First-principles data

formula	symmetry	system	method	remark	result	expt.
CsK2Rb2F5	C2/m	-2% uniaxial strain along [001]	r2SCAN+D3(BJ)-ATM	-	calculated min. direct gap 6.617 eV	-
lithium triniobate	C2/c	-	DFT (LDA)	-	me* 1.42 m0	-
Ge5Si3	P-4m2	-	DFT (LDA)	-	calculated min. direct gap 0.429 eV	-
Re2CoGa	F-43m	on the lattice of Mn2CoGa	DFT-PBEsol	-	magnetic moment per atom 0.4 μB per atom	-
K2LiP	R3m	-	optB88-vdW	doubtful: it relaxed to a cell whose proportions differ from the given one's by over 8%	θD from elastic constants 260.4 K	-
chromium diboride	R-3m	-	hybrid DFT (HSE06)	-	atomic volume 8 Å³ per atom	CrB2 (P6/mmm): volume = 7.82 Å³/atom (diffraction)
IrAgCuAl	F-43m	-	PET-OMat-S (machine-learned potential)	-	E_f -0.2 eV atom⁻¹	-
MgCdO2	R3m	at 2 GPa	SOGGA	doubtful	static εr 9	-
Au2InGaSe4	I-4	-	DFT (r2SCAN)	without LO-TO splitting	highest Γ-point phonon frequency 228 cm^-1	-
NbRe3	P42/mmc	-	hybrid DFT (HSE06)	-	atomic volume 15 Å³ per atom	-
MgSb2	Immm	-	DFT (r2SCAN)	-	lattice parameter a 5.306 Å; cell length b 6.006 Å; unit-cell parameter c 9.860 Å; D_calc 5.661 g/cm^3; mean distance to the closest neighbouring atom 3.003 Å	-
Ag6AsPS8	Pm	-1.6% uniaxial strain along [100]	DFT (r2SCAN)	-	ΔE vs. the undeformed cell 0.386 meV atom⁻¹; axial stress under uniaxial loading (tensile positive) -0.285 GPa	-
Ag2Pb2BrCl5	Cm	-	HSEsol	-	calculated E_gap 3.6 eV	-
Zr6PdSi2	P-62m	-	PET-MAD-S 1.6 (machine-learned potential)	-	atomic volume 20 Å³ per atom	-
CsRbK4Te2H2	I4/mmm	-	revTPSS	-	E_f -0.7 eV atom⁻¹	-
Sc2In2AlN5	R-3m	at 1.5 GPa	DFT-PBEsol	without LO-TO splitting	highest Γ-point phonon frequency 666 cm^-1	-
Sc3SbBi2	P-3m1	-	DFT (LDA)	-	incompressibility 72 GPa	-
CdAl4Sb4Se	R3m	-	DFT-PBEsol	-	calculated min. direct gap 0.750 eV	-
Rb2PbZnF6	Fm-3m	at 7.5 GPa	vdW-DF	-	calculated min. direct gap 5.144 eV	-
KBaSb	F-43m	-	AM05	-	calculated E_gap 1.2 eV	-
BaCaSe2	P6_3/mmc	on the lattice of BaCaS2	SCAN+rVV10	-	calculated min. direct gap 2.653 eV	-
TiAl2	Cmmm	+2.25% shear strain between [100] and [001]	DFT (r2SCAN)	-	calculated E_gap 0.0 eV	-
Mg2Zn2S3Se	P3m1	-	hybrid DFT (HSE06)	-	atomic volume 22 Å³ per atom	-
Ag2ScInS4	I-4	+3.6% shear strain between [001] and [100]	DFT (r2SCAN)	without LO-TO splitting	highest Γ-point phonon frequency 350 cm^-1	-